DFT results

1. tetragonal C2CaO6Zn in P-4n2, no. 118: DFT (r2SCAN) cell volume per atom 12.0 Å^3/atom
2. orthorhombic tungsten hexafluoride: r²SCAN+rVV10 cell volume per atom 13.5 Å^3/atom [expt.: volume = 14.36 Å³/atom (diffraction)]
3. tetragonal Ir5Nb3 in I4/mmm, no. 139, (101) slab: RPBE (remark: on the NbIr side of (101), with the saddle 0.84 eV below the gas) RPBE activation energy for CO dissociation from the gas phase 0.00 eV
4. monoclinic Ba3MgNb32O56 in Pm, no. 6: hybrid DFT (HSE06) theoretical E_g 0.87 eV
5. hexagonal La2O3 in P-3m1, ion: O, by: vacancy, directions: 3: a search for hops corrected in HSE06 (with a learned potential, which alone relaxed some or all structures) (remark: here with no correction for the supercell's size) activation energy for oxygen migration in all three dimensions by the vacancy mechanism, calculated with HSE06 0.83 eV
6. rhombohedral Cs3InO6 in R32, no. 155, (11-26) slab: DFT (r2SCAN) surface energy σ 0.27 J/m^2
7. triclinic N5Ti4 in P-1, no. 2, (-311) slab: DFT (r2SCAN) surface energy σ 1.28 J/m^2
8. hexagonal In2LiN2 in P63/mmc, no. 194: DFT (r2SCAN) magnetic moment 0.00 Bohr magnetons per atom
9. monoclinic CsHf5S16Sc25Se32 in P2/m, no. 10: r²SCAN+rVV10 mass per unit volume 4.18 g/cc, energy relative to the most stable decomposition products 43 meV atom⁻¹, crystal binding energy relative to isolated atoms 5.42 eV/atom
10. orthorhombic Br2ClTl in Pnna, no. 52, (101) slab: HSE06, as a correction to r²SCAN+rVV10 ionisation potential at the HSE06 level 8.22 eV
11. LiAuAl in F-43m, (210) surface: DFT (r2SCAN) surface energy σ 0.58 J/m^2
12. trigonal AlCr2N3 in P-3m1, no. 164: r²SCAN+rVV10 cell volume per atom 8.6 Å^3/atom
13. orthorhombic Co2ScSi in Cmcm, no. 63: DFT (r2SCAN) magnetic moment 0.00 Bohr magnetons per atom
14. Ta3Mo2Bi2 in I4/mmm: DFT (r2SCAN) rigidity modulus 31 GPa, E 81 GPa
15. triclinic Cl3Mg2S2 in P-1, no. 2: derived from HSE06, and from the study of self-trapping (r²SCAN+rVV10, with the carrier's self-interaction removed), with any spin-orbit correction theoretical band gap (including any spin-orbit correction) minus the self-trapped hole level depth 1.65 eV
16. monoclinic MgWO4·H2O in C2/c, no. 15: hybrid DFT (HSE06) theoretical E_g 6.48 eV